Simulation summary

Compound	Case	measured	Functional	Electron affinity χ [eV]
orthorhombic BaSi2(001) surface	Ba-terminated, with 2 Si beneath, from the bulk band edges	BaSi2 (Pnma): electron affinity = 3.2 eV (film)	hybrid DFT (HSE06)	1.9